| Formula | Symmetry | Case | Theory | Remark | Average volume per atom [Å3/atom] | expt. |
|---|---|---|---|---|---|---|
| Nb2FePt3 | R-3m | - | PBEsol | not the ground state | 15.4 | - |
| Zr2GeSiO8 | R3m | - | PET-OMat-S (machine-learned potential) | - | 24.9 | - |
| GeSi2 | P-3m1 | biaxial ε∥ = +2%, (0001) plane | PBEsol | - | 21.5 | - |
| TaNb2P3 | Cm | uniaxial [010] strain of -3% | PBEsol | - | 15.4 | - |
| HgZnSSe | R3m | +1% biaxial strain in the (0001) plane | PBEsol | - | 24.1 | - |
| ZrS2 | P2_1/c | biaxial ε∥ = +2.4%, (001) plane | GFN1-xTB (tight binding) | - | 21.4 | - |
| LaNiGeSi | Pnma | - | PBE | - | 19.0 | - |
| PbSi7 | Pm | - | r2SCAN | - | 22.1 | - |
| alpha-Ti3C2Si | - | - | PBE | - | 12.1 | volume 11.96 Å³/atom (diffraction) |
| IrRh2Al3 | Cmmm | - | PBE | - | 13.6 | - |
| ordered Ge0.5Si2.5N4 | I-4 | biaxial ε∥ = +1.5%, (001) plane | SevenNet-l3i5 (machine-learned potential) | - | 10.2 | - |
| Ti3Ta3Al2C4 | P3m1 | biaxial ε∥ = -0.5%, (10-10) plane | PBE | - | 12.9 | - |
| SnPbSi2Ge4 | I-4 | biaxial ε∥ = -1%, (001) plane | PET-OMat-S (machine-learned potential) | - | 25.9 | - |
| NiAs-type PtBi | - | - | PBEsol | - | 22.6 | volume 22.13 Å³/atom (diffraction) |
| CuAu-I-type GaSb0.5As0.5 | - | biaxial ε∥ = +1%, (001) plane | RPBE+SOC | - | 28.0 | - |
| CrVO3 | R3c | - | r2SCAN | doubtful: two programs disagree under PBEsol | 10.0 | - |
| orthorhombic BaCl2 | Pnma | - | PET-OMAD-S+D3(BJ) (machine-learned potential) | - | 27.2 | volume 29.24 Å³/atom (diffraction) |
| Fe3Co2Ni | Cmmm | - | PBE | - | 11.5 | - |
| Ti3WIrCu5 | Amm2 | external pressure of 8 GPa | PBEsol | - | 13.0 | - |
| zinc-blende BP | - | - | PBE | - | 11.7 | volume 11.77 Å³/atom (diffraction) |
| GaIn3As4 | R3m | - | PBE | - | 28.1 | - |
| ordered Mg0.5Zn0.5O | P3m1 | biaxial ε∥ = +1.5%, (11-20) plane | PET-MAD-S 1.6 (machine-learned potential) | - | 12.0 | - |
| beta-quartz GeO2 | P6_222 | - | PET-OMAD-S (machine-learned potential) | - | 16.4 | GeO2 (P42/mnm): volume 9.22 Å³/atom (diffraction) |
| AgFe5O8 | Pmna | - | PBE+U | - | 11.5 | - |
| Ca2MgPbGe2 | P-4m2 | P-4m2 site ordering, fraction of unlike pairs = 33% | PBE | - | 28.9 | - |
| Mg4SnSe4Te | R3m | - | vdW-DF-C09 | - | 23.1 | - |
| ordered Zr0.5Ti0.5Se2 | P2/c | - | r2SCAN | - | 25.2 | Zr0.5Ti0.5Se2 (P2/m): volume 23.13 Å³/atom (diffraction) |
| KScZn2F8 | Cm | - | WC | - | 13.4 | - |
| Ni3Ag2CuSn2 | Pmm2 | +2% biaxial strain in the (001) plane | LDA | - | 14.2 | - |
| Pb2Si4C3Ge3 | P3m1 | - | PBEsol | - | 18.3 | - |
| Na2ZnNbO4 | P-6m2 | - | SevenNet-l3i5 (machine-learned potential) | - | 14.4 | - |
| CsKSn2Br6 | P4/mmm | - | PBEsol | - | 38.4 | - |